[DFT-PBEsol] Rb2N2F [C2/m]: V/N = 21.1 Å3/atom
[MACE-MPA-0 (machine-learned potential)] NbW8 [I4/mmm], +1.5% biaxial strain in the (001) plane: V/N = 16.5 Å3/atom
[PET-OMAD-S (machine-learned potential)] Mo2Al3 [I4/mmm], at 6 GPa: V/N = 14.6 Å3/atom
[DFT-r2SCAN] TiWNiAl5 [P2], -1.5% uniaxial strain along [010]: V/N = 14.4 Å3/atom
[DFT-r2SCAN] Li2SnF6 [P321], -1% biaxial strain in the (10-10) plane (remark: doubtful: the cell may not be fully relaxed): V/N = 11.1 Å3/atom
[rVV10] CSe2 [P42/mnm], at 3 GPa: V/N = 24.1 Å3/atom
[EAM (force field)] Co4Pd4Ni [I4/mmm]: V/N = 13.0 Å3/atom
[DFT-PBEsol] In5N2P2Sb [R3m], at 4 GPa: V/N = 21.5 Å3/atom
[r2SCAN+D3(BJ)] C27H22N2O [P-1], at 2 GPa (remark: doubtful: the cell isn't fully relaxed): V/N = 7.9 Å3/atom; vs observed: C27H22N2O (P-1) at ambient pressure: volume 9.21 Å³/atom (110 K, diffraction)
[HISS+SOC] Pb2Lu2O5 [P4/mmm]: V/N = 16.1 Å3/atom
[DFT-PBEsol] CrNi6Sn [P4/mmm]: V/N = 11.5 Å3/atom
[DFT-r2SCAN] Sr6In2O [Fm-3m], +0.5% uniaxial strain along [111]: V/N = 33.9 Å3/atom
[GFN1-xTB (tight binding)] Ga5PAs4 [Imm2], -1.5% biaxial strain in the (001) plane: V/N = 23.3 Å3/atom
[DFT-HSE06] Cs2NaP [P63/mmc] (remark: doubtful: it relaxed to a cell whose proportions differ from the given one's by over 8%): V/N = 43.3 Å3/atom
[DFT-PBEsol] Cu4Hg2SiGeS4Se4 [P1]: V/N = 20.7 Å3/atom
[DFT-PBEsol] BaGd2S3 [C2/m]: V/N = 23.9 Å3/atom